First-principles data

Experimentally, ZrTe5 (orthorhombic Cmcm) has a band gap of 0.01 eV (single crystal, 2 K, magneto-optical transmission). According to r²SCAN+D4, ZrTe5 [Cmcm] (non-spin-polarized) has a theoretical E_gap of 0.00 eV.
According to a fit to the RPA's screening (on r²SCAN's bands), AgHg2AlTe4 [I-42m] has an inverse screening length of 1.14 Å⁻¹.
According to r2SCAN, a (30-1)-oriented surface of NiCu4Al5 [C2/m] (non-spin-polarized) has a surface energy of 1.72 J m⁻².
At the r2SCAN level, a (210)-oriented surface of Y3AgN [Pm-3m] shows a surface energy of 1.26 J m⁻².
At the r2SCAN level, interstitial Co in NiGe64 [R-3m] shows an interstitial cobalt binding energy of -1.98 eV, an effective volume of one added cobalt atom of 11.5 Å^3 and a change in total magnetic moment of the cell on adding one Co atom of 1.19 μ_B.
At the r2SCAN level, the (011) surface of Ti3GaN [Cmcm] shows an electron work function of 3.82 eV.
According to r²SCAN+U, Ca6Co3RhO12 [R-3] has a ρ of 4.64 g/cm³ and a formation energy with respect to competing phases of 27 meV/atom.
According to r2SCAN, Ba3CdTa2O9 [P-3m1] has a ρ of 7.84 g/cm³, a formation energy with respect to competing phases of -49 meV/atom and a cohesive energy (E_coh) of 6.31 eV per atom.
At the r2SCAN level, CePd5Al2 [I4/mmm] shows an incompressibility of 136 GPa.
At the r2SCAN level, a (21-31)-oriented surface of TiIrZn [P63/mmc] shows a surface energy of 1.94 J m⁻².
Experimentally, ZnS (phase not stated) has an ionisation energy of 7.6 eV. At the r2SCAN level, a (11-20)-oriented surface of 8H-ZnS shows an E_vac − E_VBM of 6.36 eV.
According to r²SCAN+rVV10, AlZr3N2 [P63/mmc] has a formation energy of -1.50 eV per atom.
According to r2SCAN, antiperovskite MgCo3C has a shear modulus μ of 107 GPa and an E of 268 GPa.
At the HSE06 level, TlSmW2O8 [C2/c] (remark: 4f levels left out) shows a theoretical E_gap of 4.61 eV.
According to r²SCAN+U, Ba16Co15MnO48 [P-1] has a cell volume per atom of 13.4 Å³ per atom.
According to PBEsol, HfNi4Pd [F-43m] has a shear modulus μ of 104 GPa and an E of 270 GPa.
At the r2SCAN level, a (101)-oriented surface of Mg4In2N [I41/amd] shows a surface energy of 0.87 J m⁻².
At the r2SCAN level, ZrFe3Ge2 [P6/mmm] shows a shear modulus μ of 87 GPa and an E of 218 GPa.
At the HSE06 level, Ga11AlSi36C36N12 [Cm] shows a theoretical E_gap of 3.59 eV.
According to r2SCAN, the (110) surface of PrGa2Al2 [I4/mmm] has a surface energy of 0.82 J m⁻².
According to r2SCAN, a (012)-oriented surface of Mn2Co2GaGe [Pmc21] has a surface energy of 1.49 J m⁻².
According to r2SCAN, PbCd2Cl6 [P-31m] has a theoretical min. direct gap of 3.98 eV.
According to the study of adsorption in HSE06+D4 (starting from r²SCAN's structures), a (151)-oriented surface of Ca2Pt8Si [Amm2] has a H adsorption energy (HSE06+D4) of -0.99 eV, a HSE06-D4 adsorption energy of CO of -2.95 eV and a HSE06+D4 adsorption energy difference ΔE_H* − ΔE_CO* of 1.96 eV.
At the r2SCAN level, Cu24NiSn4W3S32 [I-42m] shows a magnetization M of 0.01 Bohr magnetons per atom.
According to r²SCAN+rVV10, the (110) surface of RuSe2 [Pa-3] has a surface energy of 1.63 J m⁻².
According to HSE06, ordered Mg0.5Zn0.5S [P-4m2] has a theoretical min. direct gap of 3.85 eV.
According to r²SCAN+rVV10, Y2Ir2O7 [Fd-3m] has a formation energy of -2.35 eV per atom.
At the HSE06 level, KNaBi2Ti4O12 [Amm2] shows a theoretical band gap including spin-orbit coupling of 3.71 eV.
At the r²SCAN+rVV10 level, Fe2Ni3 [I4/mmm] shows a shear modulus μ of 93 GPa and an E of 242 GPa.
According to r2SCAN, Hf2SnC MAX phase [P63/mmc] (face: (1 0 0), rich: C) has a surface energy of the most stable (100) termination in the C-rich limit of 1.66 J m⁻².
At the r²SCAN+rVV10 level, ScInTe3 [R3m] shows a cell volume per atom of 33.1 Å³ per atom.
According to r2SCAN, La2MgPd2 [P4/mbm] has a formation energy of -0.74 eV per atom.